Computed values

Calculations on WBa₂PN₅ [R3m, No. 160] with r2SCAN yield a ΔH_f of -0.85 eV/atom.
Calculations on Gd₃O₄ [I4/mmm, No. 139] with r2SCAN yield a ρ_calc of 8.15 g/cc, an E_compound − E_competing phases of 277 meV atom⁻¹, a cohesion energy of 6.61 eV/atom and a density of states at the Fermi level of 0.19 per eV per atom.
With HSE06, we obtain for VNiO₂ [R3̄m, No. 166] a calculated band gap of 2.02 eV.
With r2SCAN, we obtain for CaFeC2 [Amm2] a net magnetization of 0.00 μB/atom.
Calculations on Ni₂CoP [C2, No. 5] with r2SCAN+rVV10 (remark: the magnetic order is undecided) yield a net magnetization of 0.28 μB/atom.
Calculations on AlCaO₂ [P2₁/c, No. 14] with r2SCAN yield a net magnetization of 0.00 μB/atom.
Calculations on CrFeCuAgO₄ [Pmm2, No. 25] with r2SCAN+U yield a calculated smallest direct gap of 1.10 eV.
Calculations on IrGd₂O₅ [C2/m, No. 12] with r2SCAN yield a calculated smallest direct gap of 0.15 eV.
With r2SCAN+rVV10, we obtain for Sn2TaO6 [P-3] a V/N of 12.9 Å³ per atom.
Calculations on Sr2CaSi2O7 [P-421m] with r2SCAN yield a V/N of 15.2 Å³ per atom.
Calculations on Cu2Zn3O4 [P-3m1] with r2SCAN (remark: the magnetic order is undecided) yield a net magnetization of 0.03 μB/atom.
Calculations on MoNbKO₆ [P4₁, No. 76] with r2SCAN+rVV10 yield a V/N of 15.7 Å³ per atom.
Calculations on BeMgH₄ [Pnma, No. 62] with r2SCAN yield a V/N of 9.1 Å³ per atom.
With the RPA on formation and cohesion (on r2SCAN's orbitals), we obtain for C5HB2N2 [R-3m] an E_f (RPA) of -0.55 eV/atom and an atomisation energy per atom within the random phase approximation (RPA) of 6.41 eV/atom.
With r2SCAN+U, we obtain for Ga3TiO6 [P21/m] a ΔH_f of -2.42 eV/atom.
Calculations on ZrPdO₃ [P1̄, No. 2] with r2SCAN yield a ΔH_f of -2.26 eV/atom.
Calculations on VRu₃Ca₄O₁₄ [C2, No. 5] with r2SCAN+U yield a ρ_calc of 4.67 g/cc and an E_compound − E_competing phases of 51 meV atom⁻¹.
In the lab, Zr3N4 (I-43d) shows a volume of 10.94 Å³/atom (diffraction). With the learned potential PET-MAD, at its own relaxed structure and not DFT's, we obtain for trizirconium tetranitride [Cmcm, No. 63] a V_0 (MLIP-relaxed structure) of 12.21 Å³ per atom, a formation energy from a machine learning potential at its own optimized geometries of -1.806 eV/atom and an energy relative to competing phases from a machine-learning potential at its own optimized geometries of 18 meV atom⁻¹.
Calculations on Cu₃V₅Nb₂ [P2/m, No. 10] with r2SCAN yield a V/N of 13.8 Å³ per atom.
Calculations on Cu₅LaSi [C2/m, No. 12] (non-spin-polarized) with r2SCAN yield a calculated band gap of 0.00 eV.
With r2SCAN, we obtain for Nb₆CrO₇ [R3̄, No. 148] a ΔH_f of -2.15 eV/atom.
With r2SCAN, we obtain for Mg19SbC2ON7S2 [P63/mmc] a net magnetization of 0.00 μB/atom.
With r2SCAN, we obtain for NiKP₂O₇ [P2₁/c, No. 14] (remark: the magnetic order is undecided) a net magnetization of 0.00 μB/atom.
With r2SCAN+rVV10, we obtain for Sn3Se7 [P-3m1] a V/N of 26.6 Å³ per atom.
With r2SCAN, we obtain for CuZn3O3 [P4/nmm] a ΔH_f of -1.11 eV/atom.
With r2SCAN, we obtain for Ge₂RuO₆ [Pbcn, No. 60] a calculated band gap of 0.50 eV.
Calculations on MoMn2 [P63/mmc] with r2SCAN yield a V/N of 13.5 Å³ per atom.
Calculations on RhCo₂Si [Pnma, No. 62] with r2SCAN yield a ΔH_f of -0.35 eV/atom.
Calculations on YNb3C3 [C2/m] with r2SCAN yield a net magnetization of 0.00 μB/atom.
Calculations on the CoLaSi₂ (001) surface [Cmcm, No. 63] with r2SCAN yield a WF of 3.66 eV.
Calculations on In2IrO5 [R-3m] with r2SCAN (remark: the magnetic order is undecided) yield a net magnetization of 0.12 μB/atom.
Calculations on AlTiY₂ [Immm, No. 71] with r2SCAN yield a V/N of 25.5 Å³ per atom.